Simulation summary

DD-RSH-CAM gives CdAl2SeTe3 (space group P1, no. 1) (-1.5% uniaxial deformation along [010]) a calculated smallest direct gap of 2.759 eV.
HISS gives Li2O (space group Pnma, no. 62) (+1% uniaxial deformation along [010]) a calculated smallest direct gap of 8.505 eV.
DD-RSH-CAM predicts that Ca4BaTe5 (space group I4/mmm, no. 139) has a calculated smallest direct gap of 2.553 eV.
WC gives K4H2ClBr (space group P2/m) (+3% biaxial strain in the (001) plane, other dimensions held) a calculated smallest direct gap of 3.425 eV.
rVV10 predicts that N2S3O (space group Cc, no. 9) (pressurized to 4 GPa) has a calculated smallest direct gap of 2.001 eV.
evGW0@r2SCAN gives Cs2AlH5 (space group P4/mmm, no. 123) a calculated smallest direct gap of 5.109 eV.
GW (G₀W₀@HSE06) predicts that RbAlO2 (space group I-42d) has a calculated smallest direct gap of 6.934 eV.
PBEsol0+SOC predicts that LiCa2AgBr6 (space group R3, no. 146) (constrained to the LiCa2AgCl6 lattice) has a calculated smallest direct gap of 5.555 eV.
r2SCAN gives Ba2TiSnO6 (space group Amm2) a calculated smallest direct gap of 3.212 eV.
HSE06 predicts that Cs3K2AgSb2 (space group R-3m, no. 166) has a calculated smallest direct gap of 1.868 eV.
HSE06 predicts that MgCN2 (space group P63/mmc) (at 1.5 GPa) has a calculated smallest direct gap of 5.363 eV.
PBEsol gives CaGaGeH (space group P3m1, no. 156) (constrained to the CaAlGeH lattice) a calculated smallest direct gap of 0.583 eV.
HSE06 predicts that InGa6P7 (space group Imm2, no. 44) ((001) in-plane biaxial strain of +0.8%) has a calculated smallest direct gap of 2.156 eV.
LDA predicts that BiSeO (space group I4/mmm, no. 139) (pressurized to 6 GPa) has a calculated smallest direct gap of 0.464 eV.
r2SCANh predicts that HgZn3S4 (space group Cm) (at 0.5 GPa) has a calculated smallest direct gap of 2.236 eV.
r2SCANh predicts that AgSnP (space group R3m) has a calculated smallest direct gap of 2.244 eV.
HSE06 predicts that Al5PAs3Sb (space group Imm2, no. 44) has a calculated smallest direct gap of 1.813 eV.
WC predicts that AlB2N3 (space group I-4m2) has a calculated smallest direct gap of 3.539 eV.
HISS predicts that Pb2SeTe (space group P4/nmm, no. 129) ((001) in-plane biaxial strain of +1.6%) has a calculated smallest direct gap of 0.989 eV, an energy relative to the unstrained cell of 6.203 meV/atom and a mean in-plane stress, positive in tension of 1.881 GPa. As measured, unstrained PbSe0.5Te0.5 (alloy, Fm-3m) has a band gap of 0.3 eV (300 K, optical gap).
B1WC predicts that CdHgZn2O4 (space group R3m, no. 160) has a calculated smallest direct gap of 0.265 eV.
evGW0@PBEsol predicts that SrLa2Te2F4 (space group I4/mmm, no. 139) has a calculated smallest direct gap of 2.111 eV.
GW (G₀W₀@HSE06) predicts that GaAl2As2P (space group Cm, no. 8) has a calculated smallest direct gap of 2.470 eV.
HSE06 gives Al7P4As2Sb (space group R3m, no. 160) (constrained to the Ga7P4As2Sb lattice) a calculated smallest direct gap of 1.440 eV.
HSE06+D3(BJ) predicts that HfTiSe4 (space group P2/m, no. 10) ((100) in-plane biaxial strain of +2%) has a calculated smallest direct gap of 0.389 eV, an energy relative to the unstrained cell of 8.398 meV/atom and a mean in-plane stress, positive in tension of 2.956 GPa.
r2SCAN+D3(BJ) predicts that InAl3Se4 (space group P63mc, no. 186) (constrained to the InAl3Te4 lattice) has a calculated smallest direct gap of 0.943 eV.
DD-RSH-CAM predicts that tetragonal SrTiO3 (strained +3.6% in shear between [110] and [001]) has a calculated smallest direct gap of 4.351 eV. In experiments on unstrained SrTiO3 (perovskite, I4/mcm), the band gap is 3.26 eV (single crystal, 3 K, optical absorption).
HSE06 gives Zr2N2S (space group P-3m1, no. 164) (-1.6% uniaxial deformation along [0001]) a calculated smallest direct gap of 2.583 eV.
r2SCAN gives Mg4GeS2O3 (space group Cm) a calculated smallest direct gap of 2.503 eV.
HSE06+D3(BJ) gives InSbSSe2 (space group P3m1, no. 156) (strained +3% in shear between [11-20] and [1-100]) a calculated smallest direct gap of 0.739 eV, an energy relative to the unstrained cell of 1.741 meV/atom and a shear stress of 0.752 GPa.
r2SCAN0 gives Au2ZnSiS4 (space group Pmn21, no. 31) ((001) in-plane biaxial strain of -3.6%) a calculated smallest direct gap of 3.372 eV.
HSE06 gives Rb3WO3F3 (space group R3, no. 146) a calculated smallest direct gap of 6.163 eV.
SCAN gives GaAl5PAs5 (space group P3m1, no. 156) ((0001) in-plane biaxial strain of -2.4%) a calculated smallest direct gap of 1.926 eV.